{"formula": "rock-salt indium(II) telluride", "case": "pressurized to 1 GPa", "xc": "PBEsol", "remark": "without LO-TO splitting", "top zone-centre optical mode [cm^-1]": 96}
{"formula": "SnSiO4", "sg": "#65", "xc": "PBE", "remark": "without LO-TO splitting", "top zone-centre optical mode [cm^-1]": 802}
{"formula": "Ba6GeSnO2", "sg": "#123", "xc": "SevenNet-0 (machine-learned potential)", "remark": "without LO-TO splitting", "top zone-centre optical mode [cm^-1]": 282}
{"formula": "HgZnBiBr", "sg": "#156", "xc": "PET-OMat-S (machine-learned potential)", "remark": "without LO-TO splitting", "top zone-centre optical mode [cm^-1]": 167}
{"formula": "L12-ordered Fe3Pt", "case": "under biaxial strain of +1% in the (001) plane", "xc": "EAM (force field)", "remark": "without LO-TO splitting", "top zone-centre optical mode [cm^-1]": 267}
{"formula": "SnGeS2", "sg": "#8", "xc": "PBE", "remark": "without LO-TO splitting", "top zone-centre optical mode [cm^-1]": 237}
{"formula": "Si5Ge3", "sg": "#215", "case": "under uniaxial strain of -2.25% in the [110] direction, other dimensions fixed", "xc": "GFN1-xTB (tight binding)", "remark": "without LO-TO splitting", "top zone-centre optical mode [cm^-1]": 435}
{"formula": "Ca4ZnBi", "sg": "P4mm", "xc": "PBE", "remark": "without LO-TO splitting", "top zone-centre optical mode [cm^-1]": 217}
{"formula": "rock-salt yttrium monoarsenide", "sg": "#225", "case": "pressurized to 3 GPa", "xc": "r²SCAN", "remark": "without LO-TO splitting", "top zone-centre optical mode [cm^-1]": 190}
{"formula": "MgInGaO4", "sg": "#160", "case": "in the unit cell of CdInGaO4", "xc": "SevenNet-l3i5+D3(BJ) (machine-learned potential)", "remark": "without LO-TO splitting", "top zone-centre optical mode [cm^-1]": 523}
{"formula": "VTiC2", "sg": "P-6m2", "xc": "PET-OMat-S (machine-learned potential)", "remark": "without LO-TO splitting", "top zone-centre optical mode [cm^-1]": 677}
{"formula": "CuAlO2", "sg": "R3m", "xc": "LDA", "remark": "without LO-TO splitting", "top zone-centre optical mode [cm^-1]": 773, "lab value": "CuAlO2 (delafossite, R-3m): highest zone-centre phonon = 767 cm⁻¹ (powder, Raman spectroscopy)"}